Computed values

cubic K2TaCl6 (Fm-3m, cubic) was studied in PET-OMAD-S (machine-learned potential), where its mean atomic volume equals 26.0 Å³/atom. Experiment gives it a volume of 27.72 Å³/atom (293 K, diffraction). Within DFT-PBE, a two-dimensional crystal of Ga3Se2S (in-plane εxx = εyy = -1.5%) is found to have a strain energy per atom of 4.527 meV/atom and a mean normal membrane stress (tension positive) of -1.457 N/m. B2 RuAl (Pm-3m) was studied in DFT-PBEsol, where its mass density equals 8.030 g cm⁻³, its nearest-neighbor distance averaged over all atoms equals 2.581 Å, its unit-cell parameter a equals 2.981 Å and its mean Ru-site bond distance (CN = 8) equals 2.581 Å. In experiments on it, the density is 7.95 g/cm³ (B2) and a = 2.992 Å (diffraction). Within DFT (r2SCAN), tetragonal Mg2GeZnS4 (P4mm, tetragonal) (+3% shear deformation between [100] and [001]) is found to have a shear stress σs of 1.332 GPa. wurtzite InSb (P63mc, hexagonal) (-1.5% axial strain in the [1-100] direction) was studied in DFT (LDA), where its theoretical energy gap equals 0.00 eV. In experiments on unstrained InSb (zinc blende, F-43m), the band gap is 0.23 eV (literature experimental data extrapolated to 0 K). Within DFT-PBEsol, rhombohedral CdHg4S5 (R3m, rhombohedral) is found to have a mean atomic volume of 25.4 Å³/atom. tetragonal Ba3HfTi2O9 (P4mm, tetragonal) (-2.4% (001) biaxial strain) was studied in DFT-PBE, where its lattice strain Δd/d0 of the (001) planes equals 4.915 %. Within DFT (r2SCAN), a two-dimensional crystal of TiPtSe2Te2 (uniaxially strained by +4% along a shortest lattice vector, transverse dimensions unchanged) (remark: doubtful) is found to have a CBM depth below vacuum of 4.51 eV. monoclinic CsNaGe2Br6 (Pm, monoclinic) was studied in DFT (LDA) (remark: doubtful), where its hole effective mass (harmonic mean over directions) equals 1.930 m₀. Within GW (G0W0@PBE), trigonal Al4TeSeS2 (P3m1, trigonal) is found to have a theoretical energy gap of 1.24 eV. Within GLLB-SC, tetragonal BaTiO3 (-1% axial strain in the [100] direction) is found to have an effective mass of electrons of 0.82 m₀. Experimentally, BaTiO3 (P4mm) has an electron mass of 6.5 m_e (n-type). hexagonal MoSeTe (P-6m2, hexagonal) was studied in rev-vdW-DF2, where its ΔHf equals -0.42 eV per atom. Within MACE-MPA-0 (machine-learned potential), orthorhombic Li2HSeCl (Imma, orthorhombic) is found to have a shear modulus (VRH average) of 5.55 GPa, a Hill Young's modulus EH of 14.64 GPa, a maximum phonon frequency at Γ (simulation cell) of 2372 cm⁻¹, a ν_VRH of 0.320, a longitudinal acoustic velocity (polycrystalline average) of 3.224 km s⁻¹ and an aggregate shear-wave velocity VS of 1.659 km s⁻¹. monoclinic RbYAl8 (C2/m, monoclinic) was studied in rev-vdW-DF2 (remark: doubtful), where its density of states within about 0.2 eV of the Fermi energy equals 0.264 states/eV per atom. Within BLYP+D3, monoclinic CdHg3Se2Te2 (Pm, monoclinic) (remark: doubtful: it includes the strain energy of another functional's geometry) is found to have a ΔHf of -0.25 eV per atom. rhombohedral Cd2I3Cl (R-3m, rhombohedral) was studied in DFT (LDA), where its effective mass of electrons equals 0.43 m₀. monoclinic PbHfH6 (C2/m, monoclinic) was studied in RPBE, where its density of states within about 0.2 eV of the Fermi energy equals 0.102 states/eV per atom. hexagonal MgZn (P63/mmc, hexagonal) was studied in MACE-MPA-0 (machine-learned potential), where its mean atomic volume equals 18.2 Å³/atom. trigonal Cr2WMoN4 (P3m1, trigonal) (-3% (0001) biaxial strain) was studied in PW91, where its density of states within about 0.2 eV of the Fermi energy equals 0.524 states/eV per atom. tetragonal SrCu2Ge2 (I4/mmm, tetragonal) was studied in DFT (LDA), where its ΔHf equals -0.42 eV per atom. ZnCdGaAl3O8 (R3m) (+1.5% biaxial strain in the (0001) plane) was studied in DFT-PBEsol (remark: without LO-TO splitting), where its top zone-centre optical mode equals 771 cm⁻¹. NiAs-type CrTe (P63/mmc, hexagonal) (under uniaxial strain of +2% in the [11-20] direction, other dimensions fixed) was studied in DFT (r2SCAN), where its nearest-neighbor distance averaged over all atoms equals 2.877 Å, its smallest first-neighbour distance of tellurium equals 2.877 Å and its distance from tellurium to the furthest atom in its first coordination sphere equals 2.905 Å. orthorhombic GdDy2NbO7 (Cmcm, orthorhombic) was studied in PBE+U, where its mean atomic volume equals 13.7 Å³/atom. tetragonal Na2AgInP2 (P-4m2, tetragonal) was studied in PET-OMAD-S (machine-learned potential), where its C44 equals 17.21 GPa, its ν_VRH equals 0.313, its longitudinal acoustic velocity (polycrystalline average) equals 3.928 km s⁻¹, its aggregate shear-wave velocity VS equals 2.049 km s⁻¹ and its elastic-constant Debye temperature TD equals 247.3 K. wurtzite ZnS (P63mc) (started as wurtzite) was studied in PW91+U (remark: doubtful: it includes the strain energy of another functional's geometry), where its total-energy difference E − E_R3m equals 1.33 meV/atom. Within HSE06@PBE, tetragonal Mg2TlInH6 (P4/mmm, tetragonal) is found to have a theoretical energy gap of 0.61 eV. Within PET-OMAD-S (machine-learned potential), tetragonal GeBiSbSe4 (I-4m2, tetragonal) is found to have a ΔHf of -0.20 eV per atom. orthorhombic CdSiO3 (Imm2, orthorhombic) was studied in DFT (r2SCAN), where its effective mass of electrons equals 0.31 m₀. Within DFT (r2SCAN), trigonal ScAlN2 (P3m1, trigonal) is found to have a mean atomic volume of 12.3 Å³/atom. trigonal Sn5Si (P-3m1, trigonal) was studied in PET-MAD-S 1.6 (machine-learned potential), where its shear modulus (VRH average) equals 21.80 GPa, its Hill Young's modulus EH equals 56.10 GPa, its C11 equals 76.25 GPa, its C12 equals 29.40 GPa, its C13 equals 24.90 GPa and its C33 equals 83.64 GPa. Within PET-OMAD-S (machine-learned potential), Hg3STe2 (P3m1) (-0.75% uniaxial strain along [0001]) is found to have a strain energy per atom of 0.290 meV/atom and a stress along the uniaxial loading direction (positive for tension) of -0.401 GPa. Within GFN1-xTB (tight binding), wurtzite SiGe (P63mc, hexagonal) (under uniaxial strain of -4.5% in the [11-20] direction, other dimensions fixed) is found to have a lowest zone-centre optic mode frequency (negative when imaginary) of 55.72 cm⁻¹.